According to DFT (PBEsol), gold monobromide (F-43m) has an atomic volume of 28.4 Å³ per atom. In the lab, AuBr (I41/amd) shows a volume of 27.85 Å³/atom (diffraction).

According to DFT (PBE), Th2S3-type titanium sesquioxide (biaxial ε_∥ = +2%, (001) plane) has an atomic volume of 9.4 Å³ per atom. Experiment gives unstrained Ti2O3 (R-3c) a volume of 10.44 Å³/atom (diffraction).

At the DFT-LDA level, scandium indium gallium oxide (Sc2InGaO6) (P-3m1) (biaxial ε_∥ = +2%, (0001) plane) shows an atomic volume of 12.0 Å³ per atom.

At the rigid-ion Morse (force field) level, strontium aluminum titanium oxide (SrAl2TiO6) (P4/mmm) shows an atomic volume of 10.4 Å³ per atom.

At the rev-vdW-DF2 level, hafnium tin platinum telluride (Hf2Sn2PtTe10) (P3m1) shows an atomic volume of 30.2 Å³ per atom.

At the Tersoff (force field) level, 4H-germanium (biaxial ε_∥ = +0.75%, (0001) plane) shows an atomic volume of 22.9 Å³ per atom. Measurements on unstrained Ge (Fd-3m) find a volume of 22.63 Å³/atom (298 K, diffraction).

At the DFT (PBEsol) level, the Na-Cu-Tl compound Na4CuTl3 (P-4m2) shows an atomic volume of 23.5 Å³ per atom.

According to PET-OMat-S (machine-learned potential), Pt3PdGeSi3 (Pm) (+1% [010] uniaxial strain) has an atomic volume of 15.7 Å³ per atom.

At the DFT (PBEsol) level, Ni2NCl (P-4m2) shows an atomic volume of 12.4 Å³ per atom.

At the DFT (PBEsol) level, Ga3AlO6 (Cm) (-2% uniaxial strain along [001]) shows an atomic volume of 10.2 Å³ per atom.

According to vdW-DF2, rock-salt ZrN (Fm-3m) has an atomic volume of 12.9 Å³ per atom. Measurements on ZrN (Fm-3m) find a volume of 11.99 Å³/atom (diffraction).

At the PET-MAD-S 1.6 (machine-learned potential) level, Zn2SeTe (P3m1) shows an atomic volume of 25.6 Å³ per atom.